Formula	Symmetry	System	observed	Method	Remark	Result
trirutile VTa2O6	-	magnetic moments reversed on every other (001) plane	-	BLYP	-	net moment 0.00 μB per atom
orthorhombic Be4CdSSe4	#44	-	-	DFT (PBEsol)	-	volume 18.2 Å³ per atom
monoclinic Mo2WS4Se2	#8	-	-	GFN1-xTB (tight binding)	-	hole mass (harmonic mean over directions) 1.256 m_e
orthorhombic SnGeS3Se	#46	ε_biax = -1.5% in the (001) plane	-	PW91	-	computed smallest direct gap 0.284 eV
α-tin selenide	-	ε_biax = -1.2% in the (100) plane	-	DFT-LDA	doubtful: the gap is so narrow that the bands may be inverted	mean electron mass 0.16 electron masses
trigonal In3GaN4	#156	applied [11-20]–[0001] shear of +3.6%	-	GFN1-xTB (tight binding)	-	energy relative to the unstrained cell 1.747 meV/atom; shear stress 0.962 GPa
β-cristobalite SiO2	I-42d	at 5 GPa	SiO2 (P3221): optical gap 8.5 eV (the onset of absorption, not the exciton's peak, at 80 K, by optical absorption, on a single crystal)	HSE06@PBE	-	computed band gap 8.14 eV
SnSi2	P3m1	-	-	PET-OMAD-S (machine-learned potential)	-	energy of formation 0.13 eV per atom
hexagonal FeMg3Na3Ge4	#186	-	-	DFT (PBE)	-	lattice constant a 9.381 Å; lattice constant c 6.315 Å
trigonal HgMnSSe	#156	P = 2 GPa	-	DFT (PBEsol)	-	lattice constant a 4.097 Å; lattice constant c 6.646 Å; density 6.301 g/cm³; mean distance to the nearest neighbour 2.420 Å; shortest distance from S to its first shell of neighbours 2.324 Å; longest distance from S to its first shell of neighbours 2.536 Å
rhombohedral HgCdSSe	#160	-1.5% uniaxial strain parallel to [0001]	-	DFT (PBEsol)	-	energy relative to the unstrained cell 1.212 meV/atom; uniaxial stress, positive in tension -0.902 GPa
monoclinic InScY2N4	#12	-	-	DFT (PBE)	-	energy of formation -1.23 eV per atom
monoclinic Al7GaP8	#6	+2% strain along the [010] axis, no transverse cell relaxation	-	LAK	-	mean electron mass 0.34 electron masses
tetragonal GaSc4N5	#139	-	-	DFT (PBE)	-	elastic constant C33 352.7 GPa; elastic constant C44 156.0 GPa; Poisson's ratio (Hill average) 0.207; longitudinal speed of sound in a polycrystal 9.030 km/s; transverse speed of sound in a polycrystal 5.487 km/s; elastic Debye temperature 806.6 K
monoclinic Sn4AgAu2Co	#10	-	-	SevenNet-l3i5 (machine-learned potential)	-	energy of formation -0.10 eV per atom
monoclinic Co2RhAl	#10	in the unit cell of IrRhCo2	-	DFT (PBEsol)	-	mean distance to the nearest neighbour 2.502 Å; mean distance from the Al site to its 14 nearest neighbours 2.740 Å